Simulation summary

When Mo1 O9 Re2 [#123] (-2% biaxial strain in the (100) plane) is calculated with MACE-MPA-0 (machine-learned potential), the energy relative to the unstrained cell is 21.52 meV/atom and the mean in-plane stress, positive in tension is -13.23 GPa.
We ran HSE06 on ordered Mg0.25Zn0.75S0.75Te0.25 [#156] and found that its theoretical smallest direct gap is 1.364 eV.
When ordered Ta0.5Nb0.5 [#221] (at 4 GPa) is calculated with PBE, the density of states within about 0.2 eV of the Fermi level is 1.427 states/eV per atom, the mean Fermi velocity is 5.639 10⁵ m/s, the shear modulus (Hill average) is 55.17 GPa, the Young's modulus (Hill average) is 151.6 GPa, the elastic constant C11 is 280.7 GPa and the elastic constant C12 is 160.0 GPa.
When As1 Au1 K2 [#63] (-2% biaxial strain in the (001) plane) is calculated with GLLB-SC (remark: doubtful), the hole mass (harmonic mean over directions) is 1.872 m_e.
We ran PET-MAD-S 1.6 (machine-learned potential) on Ga4N3P [P3m1] (remark: doubtful: it includes the strain energy of another functional's geometry) and found that its formation energy is -0.1 eV/atom.
We ran PBE on Nb1 W1 [#67] and found that its volume is 17 Å³/atom.
We ran r2SCAN on B3 Ga4 Ni3 O15 [#1] and found that its theoretical gap between filled and empty bands at the mesh's k-points, which can be wider than the band gap (0 if under 0.1 eV) is 0.00 eV.
When Hf1 Mo1 S4 [#187] is calculated with LDA (remark: without LO-TO splitting), the highest zone-center phonon is 434 cm-1.
We ran PBE on Pb2ZrTiO6 [P4mm] and found that its energy relative to the Pmm2 structure is -7.55 meV/atom.
When TaSi [Cmmm] is calculated with PBEsol, the formation energy is -0.3 eV/atom.
When InAlSe3 [R-3] is calculated with PET-OMAD-S (machine-learned potential), the lowest optical phonon at the zone centre (negative if imaginary) is 57.20 cm⁻¹.
We ran GFN1-xTB (tight binding) on wurtzite GaP [#186] (+0.5% uniaxial strain along [1-100]) and found that its volume is 23 Å³/atom. When unstrained GaP (F-43m) is measured, the volume is 20.24 Å³/atom (diffraction).